crystal & space group & system & theory & remark & result & experiment \\
\hline
CuInF$_{4}$ & Cmmm, #65 & +3.6% shear, axes [010] and [100] & GGA-PBE & - & average nearest-neighbor distance ⟨d$_{NN}$⟩ 2.144 Å; shortest bond length from Cu to its first coordination sphere 2.155 Å; maximum first-shell bond length around copper 2.396 Å & - \\
SiGe & P21/m & +1.2% biaxial strain in the (001) plane & GGA-PBE & - & minimum optical phonon frequency ω$_{min}$ at the Γ point (imaginary modes negative) 81.27 1/cm & - \\
Mo$_{3}$InTe$_{3}$ & P6$_{3}$/m, #176 & (11-20) biaxial strain, ε = +1% & PET-OMat-S (machine-learned potential) & - & strain energy 1.723 meV atom⁻¹; half-trace of the in-plane stress tensor (compression negative) 0.989 GPa & - \\
TaWCo$_{6}$ & P-6m2, #187 & - & PET-OMat-S (machine-learned potential) & - & enthalpy of formation -0.17 eV atom⁻¹ & - \\
Ru3Ir2Co & P-3m1 & - & GGA-PBEsol & - & length of lattice vector a 2.660 Å; unit-cell edge length c 12.90 Å; theoretical density 15.68 g cm⁻³; average nearest-neighbor distance ⟨d$_{NN}$⟩ 2.607 Å; shortest bond length from Co to its first coordination sphere 2.554 Å; maximum first-shell bond length around cobalt 2.660 Å & - \\
Cu2CdZrSe4 & I-42m & - & GGA-PBE & doubtful: it includes the strain energy of another functional's geometry & enthalpy of formation -0.62 eV atom⁻¹ & - \\
RbBa$_{2}$V$_{3}$O$_{10}$ & P4/mmm, #123 & - & r2SCAN meta-GGA & - & maximum local spin moment 0.000 μ_B & - \\
K2SeBr6 & Fm-3m & at 2 GPa & DFT-LDA & - & minimum optical phonon frequency ω$_{min}$ at the Γ point (imaginary modes negative) -37.52 1/cm & - \\
Li2PbPBi & P4mm & - & GGA-PBE & doubtful: it includes the strain energy of another functional's geometry & enthalpy of formation -0.18 eV atom⁻¹ & - \\
CaTiO3 & R3m & on the lattice of SrTiO3 & B3LYP & - & computed minimum direct energy gap 4.926 eV & unstrained CaTiO3 (orthorhombic perovskite, Pnma): smallest direct gap = 3.5 eV (Gamma-Gamma, approximate) \\
Mn$_{3}$Fe$_{3}$GaBi & P-6m2, #187 & -1% [0001] uniaxial strain & GGA-PBE & - & magnetic moment per atom 1.43 μB per atom & - \\
AgAu3Se2 & R-3m & - & GGA-PBE & - & enthalpy of formation 0.09 eV atom⁻¹ & - \\
EuAuSiGe$_{2}$ & Cmmm, #65 & - & PBE+U & - & length of lattice vector a 4.437 Å; b 22.84 Å; unit-cell edge length c 4.335 Å & - \\
PtCu$_{5}$ & Cmmm, #65 & +1% [001] uniaxial strain & GGA-PBEsol & - & computed band-gap energy 0.00 eV & - \\
Hf$_{2}$ZrTiO$_{8}$ & P2, #3 & (001) biaxial strain, ε = +2% & PET-MAD-S 1.6 (machine-learned potential) & - & strain energy 8.795 meV atom⁻¹; half-trace of the in-plane stress tensor (compression negative) 5.288 GPa & - \\
cubic RbCaF$_{3}$ & - & - & LDA+U & - & average volume per atom 16.5 Å3/atom & volume = 17.56 Å³/atom (diffraction) \\
Ga$_{3}$P$_{2}$As & P3m1, #156 & (0001) biaxial strain, ε = -1.6% & CHGNet 0.3.0+D3(BJ) (machine-learned potential) & - & strain energy 3.149 meV atom⁻¹; half-trace of the in-plane stress tensor (compression negative) -1.482 GPa & - \\
In$_{2}$GaYN$_{4}$ & Pm, #6 & - & r2SCAN meta-GGA & - & length of lattice vector a 5.521 Å; b 3.519 Å; unit-cell edge length c 6.198 Å; theoretical density 6.128 g cm⁻³; average nearest-neighbor distance ⟨d$_{NN}$⟩ 2.073 Å; conventional unit-cell parameter β 90.42 ° & - \\
Sr$_{2}$FeTaO$_{6}$ & P4/mmm, #123 & +1% [100] uniaxial strain & GGA-PBEsol & - & near-Fermi-level density of states (DOS, window half-width ≈ 0.2 eV) 0.276 states/eV per atom; spin polarization P close to the Fermi level -43.85 %; maximum local spin moment 3.114 μ_B; strain energy 1.153 meV atom⁻¹; uniaxial tensile stress (negative in compression) 3.014 GPa & - \\
InSb & P63/mmc & - & DFT-LDA & - & near-Fermi-level density of states (DOS, window half-width ≈ 0.4 eV) 0.576 states/eV per atom & - \\
PdSe2 & Pa-3 & -1.5% biaxial strain in the (111) plane, other dimensions held & MACE-MPA-0 (machine-learned potential) & - & strain energy 4.655 meV atom⁻¹; half-trace of the in-plane stress tensor (compression negative) -2.556 GPa & - \\
Ti$_{4}$VCN$_{4}$ & R3m, #160 & +1% [0001] uniaxial strain & optB88-vdW & - & near-Fermi-level density of states (DOS, window half-width ≈ 0.2 eV) 0.482 states/eV per atom & - \\
Cd$_{2}$SeTe & P-4m2, #115 & (001) biaxial strain, ε = -1.6% & bond-order (force field) & - & average volume per atom 30.2 Å3/atom & - \\
MnFe$_{2}$CoNi$_{2}$ & P2/m, #10 & - & GGA-PBE & - & length of lattice vector a 4.168 Å; b 2.760 Å; unit-cell edge length c 6.239 Å; theoretical density 8.119 g cm⁻³; average nearest-neighbor distance ⟨d$_{NN}$⟩ 2.459 Å; conventional unit-cell parameter β 102.3 ° & - \\
Ta$_{2}$V$_{3}$CN$_{4}$ & Cm, #8 & lattice parameters set to Ta$_{2}$Nb$_{3}$CN$_{4}$ values & PBE+rVV10L & - & near-Fermi-level density of states (DOS, window half-width ≈ 0.2 eV) 0.517 states/eV per atom & - \\
InGa$_{4}$As$_{5}$ & I-4m2, #119 & (110) biaxial strain, ε = -2% & GGA-PBEsol & - & computed minimum direct energy gap 0.203 eV & Ga0.8In0.2As (alloy, F-43m): band gap = 1.13 eV (film, 300 K, direct, epitaxial single crystal on (100) GaAs, n = 1e17 to 1e18 cm-3, electroreflectance) \\
BaSr$_{2}$Cr$_{2}$O$_{6}$ & I4/mmm, #139 & - & PBE+U & - & enthalpy of formation -2.71 eV atom⁻¹ & - \\
BaSr$_{2}$Ru$_{3}$O$_{9}$ & Cmmm, #65 & - & TPSS & doubtful: it includes the strain energy of another functional's geometry & enthalpy of formation -1.82 eV atom⁻¹ & - \\
TiCoSi & P-62m, #189 & (11-20) biaxial strain, ε = -3.6% & GGA-PBE & - & near-Fermi-level density of states (DOS, window half-width ≈ 0.2 eV) 0.854 states/eV per atom; half-trace of the in-plane stress tensor (compression negative) -13.42 GPa & - \\
2H-SiC & P6$_{3}$mc, #186 & input structure: wurtzite (B4) & HSE06 hybrid DFT & - & computed minimum direct energy gap 5.074 eV & SiC (cubic, F-43m): smallest direct gap = 6.0 eV (300 K) \\
Fe$_{3}$CoSb$_{8}$O$_{16}$ & C222, #21 & - & PBE+U & - & length of lattice vector a 12.28 Å; b 12.37 Å; unit-cell edge length c 6.080 Å & - \\
Ti$_{3}$VSi$_{4}$ & Pmmm, #47 & - & GGA-PBE & - & near-Fermi-level density of states (DOS, window half-width ≈ 0.2 eV) 0.649 states/eV per atom & - \\